DFT-PBEsol predicts that trigonal AlF6NaRb2 (space group P-3m1) (remark: without LO-TO splitting) has an ω_max(Γ) of 596 cm⁻¹. BEEF-vdW gives orthorhombic Au6TaV (space group Cmmm) a cell volume per atom of 18 Å³/atom. MACE-MPA-0 (machine-learned potential) gives tetragonal AlIr4Si2SnSr4 (space group I4mm) a bulk modulus of 42 GPa. DFT-r2SCAN predicts that tetragonal Mg2Pd3Sc (space group P4/mmm) (+3% [110] uniaxial strain, lateral dimensions fixed) has a mean NN distance of 2.771 angstrom, a shortest bond length from Sc to its first coordination sphere of 2.791 angstrom and a maximum first-shell Sc–neighbour separation r_max of 2.848 angstrom. GW (G0W0@PBEsol) gives rocksalt NZr (space group Fm-3m) a density of states within about 0.2 eV of the Fermi energy of 0.315 states/eV per atom and a mean Fermi velocity ⟨vF⟩ of 10.74 10⁵ m/s. TASK gives cubic Ba2GaO6Ta (space group Fm-3m) (remark: doubtful) an electron effective mass of 1.32 m_0. DFT-PBEsol gives tetragonal AsCu2PSi2Zr2 (space group P4mm) a c33 of 206.7 GPa, a c44 of 95.01 GPa, a polycrystalline Poisson's ratio ν (Hill average) of 0.240, a vL (polycrystal) of 6.465 km/s, a polycrystalline transverse sound velocity of 3.782 km/s and a θD^el of 503.4 K. DFT-r2SCAN predicts that NaAlSi (space group P63/mmc) (remark: doubtful: two programs disagree under PBEsol) has a c-axis lattice thermal conductivity at room temperature of 1.367 W/m·K. rMS-RPBEl gives tetragonal BiO2Y2 (space group I4/mmm) (+2.4% (100) biaxial strain) a cell volume per atom of 21 Å³/atom. DFT-r2SCAN gives NiPtF6 (space group R-3) (-0.75% biaxial strain in the (10-10) plane) a cell volume per atom of 12 Å³/atom. Measurements on unstrained NiPtF6 (R-3) find a volume of 12.00 Å³/atom (diffraction). HSE06+D3(BJ) predicts that triclinic Al2O11Sn4 (space group P-1) has a cell volume per atom of 12 Å³/atom. DFT-r2SCAN predicts that rhombohedral NiSi2Sr (space group R-3m) has an in-plane ρ0 × λ (⊥ c) of 15.12 10⁻¹⁶ Ω m² and a ρλ along the c-axis of 28.09 10⁻¹⁶ Ω m². DFT-PBEsol predicts that tetragonal AuCuSn (space group I4/mmm) (+1.5% biaxial strain in (001), no Poisson relaxation) has a computed band gap of 0.0 eV. DFT-PBEsol predicts that anatase-type O2Zr (space group I41/amd) (+2.4% (110) biaxial strain) (remark: without LO-TO splitting) has an ω_max(Γ) of 616 cm⁻¹. When unstrained O2Zr (monoclinic, P21/c) is measured, the highest zone-centre phonon is 753 cm⁻¹ (powder, Raman spectroscopy). HISS predicts that orthorhombic LuO3Y (space group Pnma) has a computed lowest direct bandgap of 7.001 eV. PET-MAD-S 1.6 (machine-learned potential) gives tetragonal AlN2Sc (space group P-4m2) (pressure: 6 GPa) a cell volume per atom of 12 Å³/atom. QSGW predicts that rhombohedral Li7O6Ta (space group R3) has a computed band gap of 8.2 eV. PET-OMat-S (machine-learned potential) predicts that monoclinic CoPt3 (space group C2/m) (+1.2% (001) biaxial strain) has a cell volume per atom of 15 Å³/atom. In the lab, unstrained CoPt3 (Pm-3m) shows a volume of 14.06 Å³/atom (diffraction). rVV10 gives orthorhombic CuO3Si (space group Pmma) (-1.5% uniaxial strain parallel to [010]) (remark: not the ground state) a highest spin magnetic moment among all atomic sites of 0.664 μ_B, a strain-induced change in total energy of 2.699 meV atom⁻¹ and a uniaxial normal stress (compression negative) of -4.895 GPa. DFT-PBEsol predicts that NbAg2Cu (space group P4/mmm) (remark: without LO-TO splitting) has an ω_max(Γ) of 204 cm⁻¹. HSE06+BSE predicts that CdZn4O5 (space group I4/mmm) has a real part of the complex refractive index at 589 nm with excitonic effects of 2.324. DFT-PBEsol gives trigonal Ag3KSe2 (space group P-3m1) an E_form of -0.4 eV per atom. DFT-r2SCAN gives monoclinic ScSeTe (space group Cm) an E_form of -1.3 eV per atom. MS0 predicts that cubic Ag2AlF6K (space group Fm-3m) has a computed band gap of 2.8 eV.